{"compound": "iridium (Ir)", "method": "GGA-PBEsol", "N(E) within ~0.4 eV of EF [states/eV per atom]": 0.942, "direction-averaged ωp [eV]": 10.68, "(ρλ)_avg over directions [10⁻¹⁶ Ω m²]": 3.678, "observed": "Ir (Fm-3m): product of resistivity and mean free path = 3.8 10⁻¹⁶ Ω m² (film, 295 K, by Fuchs' model, Fuchs-Sondheimer fit of resistivity against thickness)"}